First-principles data

With HSE06@PBE, we obtain for anatase-type SnO2 [I41/amd] (-3% uniaxial strain along [110]) a calculated band gap of 3.27 eV. In the lab, SnO2 (phase not stated) shows a band gap of 3.5 eV (approximate value, undoped n-type).
Calculations on SbB<sub>3</sub>N<sub>4</sub> [Pmm2] with vdW-DF yield a density of states within about 0.2 eV of the Fermi level of 0.211 states/eV per atom.
Calculations on Ga<sub>2</sub>Al<sub>3</sub>As<sub>4</sub>Bi [R3m] with PBE yield a volume of 25.4 Å³ per atom.
With PBE+D3, we obtain for InAl<sub>2</sub>Sb<sub>3</sub> [P3m1] (+1% strain along [0001], no Poisson relaxation) an energy relative to the unstrained cell of 0.936 meV/atom and a uniaxial stress, positive in tension of 0.938 GPa.
With PBE+U, we obtain for NaPbFe<sub>2</sub>F<sub>9</sub> [C2/c] a lattice constant a of 7.399 Å, a lattice constant b of 12.63 Å, a lattice constant c of 7.740 Å and a β of the conventional cell of 93.10 °. In experiments on it, a = 7.308, b = 12.559, c = 7.64 Å (X-ray powder diffraction, on the paper's own axes).
With PET-OMat-S (machine-learned potential), we obtain for Co3Fe [Pm-3m] (on the lattice of Pt3Fe) (remark: without LO-TO splitting) a highest zone-center phonon frequency of 101 cm⁻¹.
With PBEsol, we obtain for YBa2Cu3O7 [Pmmm] (+3% uniaxial strain along [100]) a volume of 13.1 Å³ per atom. When unstrained YBa2Cu3O7 (Pmmm) is measured, the volume is 13.24 Å³/atom (diffraction).
With LDA, we obtain for rock-salt PbSe [Fm-3m] (remark: doubtful: the gap is so narrow that the bands may be crossed or inverted) a calculated band gap of 0.06 eV. When it is measured, the band gap is 0.27 eV (halite).
With PBE, we obtain for Ce<sub>2</sub>ZrO<sub>6</sub> [Immm] ((100) in-plane biaxial strain of +1.5%) a volume of 13.0 Å³ per atom.
Calculations on ordered W<sub>0.25</sub>Mo<sub>0.75</sub>S<sub>2</sub> [Pmm2] ((010) in-plane biaxial strain of +1.5%) with GFN1-xTB (tight binding) (remark: doubtful: it relaxed to a cell whose proportions differ from the given one's by over 8%) yield a volume of 18.0 Å³ per atom.
Calculations on HfGe [Fm-3m] with PET-OMAD-S (machine-learned potential) yield a volume of 19.3 Å³ per atom.
Calculations on a nanosheet of tantalum disulfide (TaS<sub>2</sub>) (biaxial strain ε<sub>∥</sub> = +1.5%) with PBEsol+SOC yield a calculated band gap of 0.00 eV.
With PBEsol, we obtain for a nanosheet of manganese(II) bromide (MnBr<sub>2</sub>) (biaxial strain ε<sub>∥</sub> = +0.5%) an ionization potential of 5.79 eV.
Calculations on TaWSi<sub>2</sub>C<sub>4</sub> [P3m1] with r2SCAN yield a formation energy of 0.05 eV per atom.
With LDA, we obtain for Li2InPb [Fm-3m] a density of states within about 0.2 eV of the Fermi level of 0.314 states/eV per atom, a shear modulus (Hill average) of 20.76 GPa, a Young's modulus (Hill average) of 53.50 GPa, an elastic constant C11 of 55.84 GPa, an elastic constant C12 of 35.38 GPa and an elastic constant C44 of 33.21 GPa.
With MACE-MPA-0 (machine-learned potential), we obtain for ScAlGa<sub>2</sub>O<sub>6</sub> [R3] a lowest optical phonon at the zone centre (negative if imaginary) of 161.1 cm⁻¹.